## RhAl (space group P4/mmm)
GGA-PBEsol results
N(E) within ~0.2 eV of E<sub>F</sub>: 0.286 states/eV per atom
average v<sub>F</sub>: 5.194 10⁵ m/s
directionally averaged bare plasma frequency: 4.936 eV
product of resistivity and electron mean free path, averaged over directions: 16.89 10⁻¹⁶ Ω m²
Drude plasma frequency for light polarized in the basal plane: 4.912 eV
unscreened plasma frequency along c: 4.922 eV

## H6 Pd1 Pt1 (space group R-3)
GGA-PBEsol results
N(E) within ~0.2 eV of E<sub>F</sub>: 0.133 states/eV per atom

## As1 Cu3 Se2 Te2 (space group C2)
TASK results
N(E) within ~0.2 eV of E<sub>F</sub>: 0.249 states/eV per atom

## TiPd2Cd (space group P4/mmm)
HSE results
N(E) within ~0.2 eV of E<sub>F</sub>: 0.516 states/eV per atom
average v<sub>F</sub>: 4.859 10⁵ m/s

## In2Al2NAs3 (space group Amm2)
GGA-PBEsol results
N(E) within ~0.2 eV of E<sub>F</sub>: 0.125 states/eV per atom

## Al2 Y1 (space group P6/mmm), biaxial ε<sub>∥</sub> = +2%, (0001) plane
r²SCAN results
N(E) within ~0.2 eV of E<sub>F</sub>: 0.389 states/eV per atom
average v<sub>F</sub>: 6.133 10⁵ m/s
mean in-plane stress (negative in compression): 2.858 GPa

## P1 Ti1 (space group Fm-3m)
GGA-PBEsol results
N(E) within ~0.2 eV of E<sub>F</sub>: 0.630 states/eV per atom
average v<sub>F</sub>: 5.260 10⁵ m/s

## Co2FeAl (space group Fm-3m), -3% biaxial strain in the (001) plane, other dimensions held
LDA results
N(E) within ~0.2 eV of E<sub>F</sub>: 0.637 states/eV per atom
average v<sub>F</sub>: 3.125 10⁵ m/s
spin polarization P close to the Fermi level: -32.03 %
maximum local spin moment: 2.464 Bohr magnetons
elastic strain energy: 32.63 meV per atom
mean in-plane stress (negative in compression): -17.20 GPa
observed: CoFe0.5Al0.5 (Pm-3m): ordered moment 2.68 μB (film, 10 nm, for Fe, 300 K, XMCD sum rules)

## Fe1 Ni1 P1 (space group P-62m), shear strain of +5.4% between the [11-20] and [0001] directions
AM05+SOC results
N(E) within ~0.2 eV of E<sub>F</sub>: 0.733 states/eV per atom
maximum local spin moment: 1.426 Bohr magnetons
highest atom-resolved orbital moment m<sub>L</sub> in absolute value: 0.030 Bohr magnetons

## Ag2AsS3 (space group Imm2), -4.5% biaxial strain in the (100) plane, other dimensions held
HSE results
remark: doubtful: it relaxed to a cell whose proportions differ from the given one's by over 8%
N(E) within ~0.2 eV of E<sub>F</sub>: 0.093 states/eV per atom
elastic strain energy: 32.78 meV per atom
mean in-plane stress (negative in compression): -5.519 GPa

## Al1 As1 Ru1 (space group P4/nmm)
r²SCAN+SOC results
N(E) within ~0.2 eV of E<sub>F</sub>: 0.277 states/eV per atom

## Al1 Cu2 Ir1 (space group P4mm)
revTPSS results
N(E) within ~0.2 eV of E<sub>F</sub>: 0.303 states/eV per atom
average v<sub>F</sub>: 6.147 10⁵ m/s